Calculations on NaPdIn4 (space group Pmma) with DFT (r2SCAN) yield a cell volume per atom of 23 Å^3/atom.
Calculations on MnP-type IrSi with DFT (r2SCAN) yield a cell volume per atom of 14 Å^3/atom. When it is measured, the volume is 13.99 Å³/atom (diffraction).
Calculations on Na3AlF6 (space group R-3) (no spin) with DFT (r2SCAN) yield a cell volume per atom of 12 Å^3/atom. In experiments on Na3AlF6 (P21/c), the volume is 11.75 Å³/atom (diffraction).
With DFT (r2SCAN), we obtain for PrRh2Si2 (space group I4/mmm) a cell volume per atom of 17 Å^3/atom.